{"formula": "Cd3HgZnSe5", "sg": "Cm", "xc": "r²SCAN", "remark": "without LO-TO splitting", "highest optical phonon frequency at Γ [cm^-1]": 207}
{"formula": "PdNiSi", "sg": "P-62m", "xc": "LDA", "average DOS within approximately ±0.2 eV of the Fermi level [states/eV per atom]": 0.247}
{"formula": "Al4PAs2Sb", "sg": "Pmm2", "case": "at the lattice parameters of Ga4PAs2Sb", "xc": "PBEsol", "calculated energy band gap [eV]": 0.55}
{"formula": "RuCuAl2", "sg": "P4mm", "xc": "MACE-MPA-0 (machine-learned potential)", "B0 [GPa]": 152}
{"formula": "Bi2Te3-type In2Te3", "lab value": "In2Te3 (F-43m): formation enthalpy -191.7 kJ/mol", "xc": "PET-OMAD-S (machine-learned potential)", "remark": "doubtful: it includes the strain energy of another functional's geometry", "enthalpy of formation [eV atom⁻¹]": -0.25}
{"formula": "InGa7Te8", "sg": "P3m1", "xc": "HSE06@PBE", "calculated Eg^dir [eV]": 0.924}
{"formula": "Hg5Sn", "sg": "R32", "xc": "r2SCAN+SOC", "remark": "doubtful: it includes the strain energy of another functional's geometry", "enthalpy of formation [eV atom⁻¹]": 0.09}
{"formula": "SrMnCoAs2", "sg": "I-4m2", "case": "+0.8% biaxial strain parallel to (001)", "xc": "PBEsol", "cell length a [Å]": 3.925, "c-axis lattice parameter [Å]": 11.43, "D_calc [g/cm³]": 6.627, "avg. NN distance rNN [Å]": 2.487, "minimum distance from As to its nearest neighbors [Å]": 2.300, "maximum distance from As to its first-shell neighbors [Å]": 2.300}
{"formula": "InNa2AgO2", "sg": "I4mm", "xc": "PBE+D3", "calculated energy band gap [eV]": 0.16}
{"formula": "Ca2Cl3Br", "sg": "P-6m2", "xc": "PBE", "enthalpy of formation [eV atom⁻¹]": -2.21}
{"formula": "Ca4ZnO5", "sg": "I4/mmm", "case": "uniaxial [001] strain of -1.5%", "xc": "PBE", "average transverse strain [%]": 0.401}
{"formula": "Tl4O3", "case": "sheet", "xc": "LAK", "ionisation energy [eV]": 4.67}
{"formula": "WTiO4", "sg": "Cmmm", "case": "-1.5% biaxial strain in the (100) plane", "xc": "TPSS", "calculated energy band gap [eV]": 0.00}
{"formula": "Na2TaNbO6", "sg": "R3", "case": "-0.75% biaxial strain parallel to (0001)", "xc": "PBE", "remark": "doubtful: the k-points may have missed a band edge, or a crossing of bands", "effective mass of electrons [m_e]": 2.71}
{"formula": "GeSiO4", "sg": "I-4", "case": "+1% uniaxial strain along [001]", "xc": "PET-OMat-S (machine-learned potential)", "E(ε) − E(0) [meV per atom]": 0.241, "uniaxial stress (tension positive) [GPa]": 0.505}
{"formula": "Mg6SnSb", "sg": "Amm2", "xc": "PW91", "remark": "doubtful", "average DOS within approximately ±0.2 eV of the Fermi level [states/eV per atom]": 0.417}
{"formula": "open-framework Si (Si24)", "sg": "Cmcm", "lab value": "Si (Fd-3m): volume 20.02 Å³/atom (298 K, diffraction)", "xc": "spline MEAM (force field)", "volume [Å³/atom]": 21.0}
{"formula": "Zn4GeSiO8", "sg": "I-4", "xc": "PBE", "GH [GPa]": 42.14, "Hill Young's modulus EH [GPa]": 113.5, "c11 [GPa]": 156.3, "c12 [GPa]": 107.2, "c13 [GPa]": 104.6}
{"formula": "In2PSb", "sg": "P3m1", "xc": "LDA", "remark": "doubtful", "c44 [GPa]": 20.62, "Poisson's ratio (Voigt–Reuss–Hill average)": 0.306, "Vickers hardness HV from an empirical formula [GPa]": 3.697, "polycrystalline longitudinal sound velocity [km s⁻¹]": 4.013, "transverse elastic wave velocity in the polycrystal [km s⁻¹]": 2.120, "elastic Debye temperature θD [K]": 229.3}
{"formula": "zinc-blende AlSb", "lab value": "shear modulus 32.5 GPa (isotropic average), Young's modulus 79.4 GPa (zincblende, isotropic polycrystal average), C11 89.4 GPa (ZnS type, single crystal, adiabatic), C12 44.27 GPa (single crystal, 300 K), C44 40.8 GPa, Poisson's ratio 0.268 (isotropic average of measured elastic constants)", "xc": "PET-OMat-S (machine-learned potential)", "GH [GPa]": 28.23, "Hill Young's modulus EH [GPa]": 71.11, "c11 [GPa]": 75.04, "c12 [GPa]": 36.37, "c44 [GPa]": 36.38, "Poisson's ratio (Voigt–Reuss–Hill average)": 0.259}
{"formula": "Cu4In", "sg": "P-6m2", "case": "at the lattice parameters of Ag4In", "xc": "PBEsol", "average DOS within approximately ±0.2 eV of the Fermi level [states/eV per atom]": 0.390}
{"formula": "Zr3GeO8", "sg": "P-43m", "xc": "PBEsol+U", "remark": "doubtful", "hole effective mass (harmonic mean over directions) [m_e]": 2.551}
{"formula": "GaAlSb2", "sg": "R3m", "case": "uniaxial [11-20] strain of -1.5%", "xc": "PBE", "calculated energy band gap [eV]": 0.40}
{"formula": "InAgO", "sg": "P4/mmm", "xc": "MACE-MPA-0 (machine-learned potential)", "minimum optical phonon frequency ω_min at the Γ point (imaginary modes negative) [cm^-1]": -153.1}